Computed values

compound  symmetry  system  method  remark  result  lab value
1T-tantalum diselenide  P$\bar{3}$m1  (0001) plane strained biaxially by -4.5%  optB88-vdW  -  density of states N(E) averaged over approximately E$_{F}$ ± 0.2 eV 0.481 states/eV per atom; mean carrier speed at the Fermi energy 5.989 10⁵ m/s; energy difference ΔE with respect to the unstrained lattice 46.66 meV atom⁻¹; mean in-plane stress σ$_{∥}$ (positive = tensile) -8.013 GPa  -
rock-salt BaSe  Fm-3m  +2.4% biaxial strain in the (001) plane  DFT (PBE)  without LO-TO splitting  ω$_{max}$(Γ) 110 cm^-1  unstrained BaSe (Fm-3m): highest zone-centre phonon = 100 cm⁻¹ (infrared reflection TO mode)